First-principles data

Formula, Space group, Case, Method, Result, experimental value
CdAl4N4Te, "R3m, #160", -, mBEEF, enthalpy of formation -1.1 eV/atom, -
ZrSn2S5Se, P3m1, -0.8% biaxial strain in the (0001) plane, HSE06+D3(BJ), lowest zone-center optical phonon frequency (negative if imaginary) 26.47 1/cm, -
PdIn2, R-3m, -, HSE06, electronic DOS in a window of about ±0.2 eV centered on the Fermi energy 0.322 states/eV per atom; mean Fermi velocity ⟨vF⟩ 10.45 10⁵ m/s, -
ZrTi2NbGe2, P4mm, -, HSE06, electronic DOS in a window of about ±0.2 eV centered on the Fermi energy 0.589 states/eV per atom, -
LaZn2HgSi, "I4mm, #107", -, PBEsol, electronic DOS in a window of about ±0.2 eV centered on the Fermi energy 0.247 states/eV per atom, -
TiNi4, "I4/m, #87", -, r²SCAN-L, volume 11 Å³/atom, -
NbRh, "P4/mmm, #123", -, HISS, lowest zone-center optical phonon frequency (negative if imaginary) 163.3 1/cm, -
V3Nb3Ir2, "R32, #155", -, r2SCAN, phonon resistivity ρph perpendicular to c at T = 300 K 23.66 μΩ·cm; c-axis resistivity due to electron-phonon scattering at 300 K 23.69 μΩ·cm; electron-phonon interaction constant lambda 0.318; electron mean free path λ (300 K) 6.541 nm, -
CaZnO2, "P-4m2, #115", -, WC, computed direct band gap 1.824 eV, -
Be3HgS3Se, "R3m, #160", -, r2SCAN, electron effective mass 0.27 m0, -
PbTiO3, "Imma, #74", -, SCAN+rVV10, volume 13 Å³/atom, PbTiO3 (P4mm): volume 12.63 Å³/atom (diffraction)
MgGd3O, "R-3m, #166", -, HISS, magnetization M 0.0 Bohr magnetons per atom, -
NaSr2AcSe4, "P2/m, #10", -, MS-B86bl, hole effective mass (harmonic mean over directions) 0.771 m0, -
CGe7, "Pmm2, #25", -, PBEsol, lowest zone-center optical phonon frequency (negative if imaginary) 66.39 1/cm, -
CaAg2Se2, "P-3m1, #164", -, r2SCAN, volume 23 Å³/atom, -
MgInAlO4, "R3m, #160", -, MS0, electron effective mass 0.32 m0, -